DFT results

formula	symmetry	system	method	remark	calculated band gap [eV]	experiment
tetragonal Ti2Ag	I4/mmm, no. 139	-	HISS	-	0.00	-
tetragonal Ru4NiPt3Al8	I4/mmm, no. 139	-	GGA-PBEsol	-	0.00	-
(110) monoclinic In5Sn6 surface	C2/m, no. 12	slab thickness = 10.8 Å	HSE	-	0.00	-
triclinic CdHg5S2Se4	P1, no. 1	-	B3PW91	doubtful: the run may have ended in a false, metastable or unconverged electronic or spin state	0.42	-
hexagonal Zr3NiLi2Al3	P-62m, no. 189	-	PBEsol+DMFT	-	0.00	-
(10-10) hexagonal Ba2CuZn surface	P6_3/mmc, no. 194	slab thickness = 11.6 Å	HSE	-	0.00	-
(010) orthorhombic CaAuIn2 surface	Cmcm, no. 63	slab thickness = 10.8 Å	HISS+SOC	-	0.00	bulk CaAuIn2 (Cmcm): band gap 0 eV (metallic, no gap)
cubic Au3VSe4	P-43m, no. 215	-	SCAN+rVV10	-	0.64	-
ScGeBiTe4	R3m	-	HSE03	-	1.01	-
(11-20) rhombohedral Bi2Sb2Te3 surface	R-3m, no. 166	slab thickness = 8.7 Å	HSE	-	0.39	-
(001) monoclinic Y2SnTe4 surface	C2/m, no. 12	slab thickness = 20.3 Å	GGA-PBEsol	-	0.28	-
(110) orthorhombic Rb2Pt3S4 surface	Fmmm, no. 69	slab thickness = 5.5 Å	GGA-PBEsol	-	0.36	-
Ag3Cu2Al3	R3m	(11-20) surface, 4.2 Å film	r²SCAN	-	0.00	-
cubic CaCu3Ge4O12	Im-3, no. 204	-	B3LYP	-	3.70	-
Ni5Ge	C2/m	(100) surface, 7.4 Å film	r²SCAN+rVV10	-	0.00	-
orthorhombic KCuHfS3	Cmcm, no. 63	-	HSE	-	1.69	optical gap 1.7 eV (roughly, at an unstated temperature, by diffuse reflectance, on a powder)